Calculated properties

When the Sr-Pd-In compound Sr<sub>2</sub>Pd<sub>2</sub>In (space group C2/c, monoclinic) is calculated with PET-OMat-S (machine-learned potential), the volume is 26.4 Å^3/atom. In experiments on Sr2Pd2In (C2/c), the volume is 25.54 Å³/atom (diffraction).
When the Au-Ag-Pb compound AuAgPb<sub>3</sub> (space group C2, monoclinic) is calculated with r²SCAN, the volume is 26.3 Å^3/atom.
When ordered MgSn<sub>0.5</sub>Ge<sub>0.5</sub>O<sub>3</sub> (space group R3, rhombohedral) is calculated with SevenNet-0 (machine-learned potential), the volume is 10.9 Å^3/atom.
We ran GGA-PBEsol on diamond-cubic Ge and found that its volume is 23.4 Å^3/atom. In the lab, Ge (Fd-3m) shows a volume of 22.63 Å³/atom (diffraction).
When the ruthenium zirconium nitride RuZr<sub>2</sub>N<sub>3</sub> (space group P-3m1, trigonal) is calculated with GGA-PBEsol, the volume is 10.9 Å^3/atom.
When Al<sub>2</sub>NP (space group P-4m2, tetragonal) is calculated with MACE-MPA-0 (machine-learned potential), the volume is 14.8 Å^3/atom.
We ran r²SCAN on ordered Hf<sub>0.5</sub>Zr<sub>0.25</sub>Ti<sub>0.25</sub>Si (space group Pm, monoclinic) (-1.6% biaxial strain in the (010) plane) and found that its volume is 16.3 Å^3/atom.
We ran vdW-DF-C09 on ordered Sn<sub>0.5</sub>Ge<sub>0.5</sub>Bi<sub>2</sub>Se<sub>4</sub> (space group C2/m, monoclinic) and found that its volume is 27.4 Å^3/atom.
When the cesium calcium lead bromide Cs<sub>4</sub>CaPb<sub>3</sub>Br<sub>12</sub> (space group Im-3m, cubic) is calculated with MACE-MPA-0 (machine-learned potential), the volume is 42.4 Å^3/atom.
When the lanthanum iridium phosphide LaIrP (space group I4<sub>1</sub>md, tetragonal) is calculated with r²SCAN, the volume is 20.7 Å^3/atom.
When the yttrium scandium indium nitride YSc<sub>2</sub>InN<sub>4</sub> (space group Pmm2, orthorhombic) (+1% biaxial strain in the (001) plane) is calculated with PET-OMAD-S (machine-learned potential), the volume is 12.5 Å^3/atom.
We ran PET-OMat-S (machine-learned potential) on B2 ZnAu (at 4 GPa) and found that its volume is 15.6 Å^3/atom. In experiments on ZnAu (Pm-3m) at ambient pressure, the volume is 15.48 Å³/atom (diffraction).